Simulation summary

Q: What does SG4 give for SrSn [Cmcm]?
A: The density of states within about 0.2 eV of the Fermi energy is 0.507 states/eV per atom and the average Fermi velocity is 4.160 10⁵ m/s.

Task: estimate the r2SCAN-L result for TaPt2 [Immm] (at 12 GPa).
Answer: density of states within about 0.2 eV of the Fermi energy 0.514 states/eV per atom and average Fermi velocity 6.172 10⁵ m/s

Q: What does r2SCAN+rVV10+SOC give for tetragonal MoNTa [P4/nmm, #129] (lattice fixed to that of ZrTaN)?
A: The density of states within about 0.2 eV of the Fermi energy is 0.603 states/eV per atom.

Task: estimate the PBEsol+SOC result for tetragonal Al3Fe4 [I4/mmm, #139].
Answer: density of states within about 0.2 eV of the Fermi energy 0.612 states/eV per atom, largest local spin magnetic moment μ_spin 2.287 μ_B and maximum absolute m_orb over all atomic sites 0.054 μ_B

Task: estimate the HSE06 hybrid DFT result for cubic Ag3Pd [Pm-3m, #221] (lattice fixed to that of Ag3Cu) (remark: doubtful).
Answer: density of states within about 0.2 eV of the Fermi energy 0.210 states/eV per atom and average Fermi velocity 10.97 10⁵ m/s

Task: estimate the DFT (PBEsol) result for CsCl-type HgLu [Pm-3m, #221].
Answer: density of states within about 0.2 eV of the Fermi energy 0.706 states/eV per atom, average Fermi velocity 5.111 10⁵ m/s, Hill shear modulus 32.89 GPa, polycrystalline Young's modulus (Hill) 86.99 GPa, elastic stiffness coefficient c11 107.8 GPa and elastic stiffness coefficient c12 68.67 GPa

Q: What does HISS give for ZrPt2S2Te4 [P3m1] (+0.75% biaxial strain in the (0001) plane)?
A: The density of states within about 0.2 eV of the Fermi energy is 0.195 states/eV per atom.

Q: What does HISS+SOC give for orthorhombic Ge4HfTi [Amm2, #38] (+2.4% biaxial strain in (001), no Poisson relaxation)?
A: The density of states within about 0.2 eV of the Fermi energy is 0.221 states/eV per atom, the E_strain is 18.92 meV per atom and the mean biaxial stress (tension positive) is 7.113 GPa.

Task: estimate the AM05 result for rhombohedral FrNS3 [R3m, #160].
Answer: density of states within about 0.2 eV of the Fermi energy 0.214 states/eV per atom

Q: What does HSE06 hybrid DFT give for Zr3As [Pm-3n]?
A: The density of states within about 0.2 eV of the Fermi energy is 1.040 states/eV per atom, the Hill shear modulus is 34.58 GPa, the polycrystalline Young's modulus (Hill) is 93.86 GPa, the elastic stiffness coefficient c11 is 209.8 GPa, the elastic stiffness coefficient c12 is 59.13 GPa and the elastic stiffness coefficient c44 is 19.29 GPa.

Task: estimate the HISS result for D019 Fe3Sn [P6_3/mmc, #194] (+5.4% [11-20]/[0001] shear strain).
Answer: density of states within about 0.2 eV of the Fermi energy 0.294 states/eV per atom, spin polarisation near the Fermi level -25.09 %, largest local spin magnetic moment μ_spin 3.127 μ_B, E_strain -40.57 meV per atom and shear stress τ 3.744 GPa
When unstrained Fe3Sn (P63/mmc) is measured, the ordered moment is 2.27 μB (single crystal, for Fe, 2 K, SQUID saturation magnetisation per Fe).

Task: estimate the HSE06 hybrid DFT result for monoclinic GePtV [P2_1/m, #11] (+4.5% biaxial strain parallel to (100)).
Answer: density of states within about 0.2 eV of the Fermi energy 0.396 states/eV per atom, E_strain 44.88 meV per atom and mean biaxial stress (tension positive) 9.733 GPa

Q: What does r2SCAN+rVV10 give for tetragonal CuMo2Rh [I4/mmm, #139] (lattice fixed to that of Mo2IrRh)?
A: The density of states within about 0.2 eV of the Fermi energy is 1.210 states/eV per atom and the average Fermi velocity is 2.998 10⁵ m/s.

Q: What does DFT (PBEsol) give for tetragonal AuCuZn2 [P4/mmm, #123] (lattice fixed to that of Pt2AuCu)?
A: The density of states within about 0.2 eV of the Fermi energy is 0.274 states/eV per atom, the average Fermi velocity is 9.675 10⁵ m/s, the intraband plasma frequency ωp (isotropic average) is 8.545 eV, the Drude plasma frequency for light polarized in the basal plane is 8.565 eV, the bare c-axis plasma frequency ωp,c is 8.505 eV and the directionally averaged resistivity–mean free path product is 8.253 10⁻¹⁶ Ω m².

Task: estimate the optB86b-vdW result for tetragonal Cd2HgLaSi [I4mm, #107].
Answer: density of states within about 0.2 eV of the Fermi energy 0.290 states/eV per atom

Task: estimate the HISS result for tetragonal FeMn4 [I4/m, #87] (lattice fixed to that of FeNi4) (remark: doubtful: it relaxed to a cell whose proportions differ from the given one's by over 8%).
Answer: density of states within about 0.2 eV of the Fermi energy 0.400 states/eV per atom, spin polarisation near the Fermi level -47.83 % and largest local spin magnetic moment μ_spin 3.859 μ_B